Computed values

Task: estimate the GGA-PBEsol result for monoclinic Pb₂Se₂VO₈Cl (space group P2₁) (at 2 GPa).
Answer: calculated minimum vertical band gap 1.274 eV

Task: estimate the GGA-PBE result for orthorhombic Ta₂AsP (space group Imm2) (+1.5% uniaxial strain along [100]).
Answer: average volume per atom 16.9 Å³/atom

Q: What does PET-OMat-S (machine-learned potential) give for IrNi3Ge2Si2 (space group Pm) (+1.5% biaxial strain in the (100) plane)?
A: The average volume per atom is 13.8 Å³/atom.

Task: estimate the r²SCAN result for orthorhombic NiRh₂ (space group Immm).
Answer: DOS within ~0.2 eV of E_F 1.581 states/eV per atom and Fermi-surface average of v_F 2.870 10⁵ m/s

Q: What does AM05 give for cubic gold(I) sulfide (space group Pn-3m) (at 3 GPa)?
A: The lowest Γ-point phonon frequency excluding acoustic modes (imaginary reported as negative) is 13.26 cm⁻¹.

Q: What does WC give for orthorhombic PtPd₂ (space group Cmcm)?
A: The calculated E_gap is 0.00 eV.

Task: estimate the GGA-PBEsol result for trigonal Cd₂Zn₂S₃Se (space group P3m1).
Answer: unit cell dimension a 3.977 Å, cell length c 13.25 Å, ρ_calc 4.856 g/cc and mean NN distance 2.405 Å

Task: estimate the rVV10 result for W3MoSe2Te6 (space group Pm) (remark: doubtful: it includes the strain energy of another functional's geometry).
Answer: formation enthalpy -0.10 eV atom⁻¹

Task: estimate the PET-OMAD-S (machine-learned potential) result for T2-V₅B₂Si (-2% uniaxial strain along [110]).
Answer: average volume per atom 10.8 Å³/atom
In the lab, unstrained V5B2Si (I4/mcm) shows a volume of 11.38 Å³/atom (diffraction).

Q: What does WC give for tetragonal Ba₂CoS₂Br₂ (space group I4/mmm) (spins ferromagnetic) (remark: doubtful)?
A: The net spin moment is 0.32 Bohr magnetons per atom.

Task: estimate the GGA-PBE result for orthorhombic SnTeO₄ (space group Pnma).
Answer: direction-averaged hole mass m_h (harmonic mean) 1.680 mₑ

Q: What does LAK give for orthorhombic InB₂N₃ (space group Fmm2)?
A: The direction-averaged hole mass m_h (harmonic mean) is 1.092 mₑ.

Q: What does MACE-MPA-0+D3(BJ) (machine-learned potential) give for tetragonal KLaTi₂O₆ (space group I-42m)?
A: The formation enthalpy is -3.25 eV atom⁻¹.

Task: estimate the PBE+U result for orthorhombic zinc orthovanadate (space group Cmce).
Answer: unit cell dimension a 6.179 Å, cell parameter along the b axis 11.76 Å and cell length c 8.378 Å
Experimentally, it has a = 6.114, b = 11.53, c = 8.301 Å (powder X-ray diffraction, on the paper's own axes).

Task: estimate the PET-OMat-S (machine-learned potential) result for trigonal Ga₅AlN₆ (space group P31m).
Answer: average volume per atom 11.6 Å³/atom

Task: estimate the mBJ result for rhombohedral ZnHgSeTe (space group R3m).
Answer: electron effective mass 0.08 mₑ

Q: What does MACE-MPA-0 (machine-learned potential) give for monoclinic ZrNb₂MoN₄ (space group P2/m) (+1.6% uniaxial strain along [010])?
A: The average volume per atom is 11.2 Å³/atom.

Q: What does PBE+U give for orthorhombic PZT 50/50 (space group Amm2) (-0.75% biaxial strain in the (001) plane) (remark: doubtful)?
A: The direction-averaged hole mass m_h (harmonic mean) is 0.614 mₑ.

Task: estimate the DFT-LDA result for cubic ZrIr₄Ga (space group F-43m).
Answer: ρ_calc 16.33 g/cc, mean NN distance 2.696 Å, unit cell dimension a 7.232 Å and mean distance between the gallium site and the 16 closest atoms 3.031 Å

Task: estimate the GGA-PBE result for trigonal TaW₃CN₃ (space group P3m1).
Answer: DOS within ~0.2 eV of E_F 0.393 states/eV per atom

Q: What does PBE+U give for V4TlMn3O12 (space group Im-3)?
A: The formation enthalpy is -2.14 eV atom⁻¹.

Q: What does LDA+SOC give for tetragonal SrAl₂GeO₆ (space group P4/mmm) (at 2 GPa)?
A: The DOS within ~0.2 eV of E_F is 0.636 states/eV per atom.

Task: estimate the DFT-LDA result for trigonal In₂GaN₃ (space group P3m1) (+3% shear strain between [1-100] and [0001]) (remark: doubtful: the gap is so narrow that the bands may be crossed or inverted).
Answer: calculated minimum vertical band gap 0.130 eV

Task: estimate the DFT-LDA result for Cs2TiF6 (space group P-3m1) (-1.2% uniaxial strain along [1-100]).
Answer: calculated E_gap 5.10 eV